Calculated properties

Compound; Symmetry; System; observed; Functional; Remark; Result
In₄Al₂NSbAs₄; Pm; uniaxial [100] strain of +1.5%, laterally clamped; -; PET-MAD-S 1.6 (machine-learned potential); without LO-TO splitting; highest phonon wavenumber at q = 0 (without LO–TO splitting) 482 cm⁻¹
ZrPtGe; F-43m; -1.5% biaxial strain in the (001) plane; unstrained ZrPtGe (Pnma): volume 16.91 Å³/atom (295 K, diffraction); r2SCAN-L; -; volume 20 Å³ per atom
MgRh₂NiC (magnesium rhodium nickel carbide); P4/mmm; -; -; r2SCAN; -; "lattice constant a 4.045 angstrom; c 3.763 angstrom; density ρ 8.114 g/cm3; mean distance to the closest neighbouring atom 2.114 angstrom"
Mg5S4Te; R3m; -; -; PBEsol; -; heat of formation -1.3 eV/atom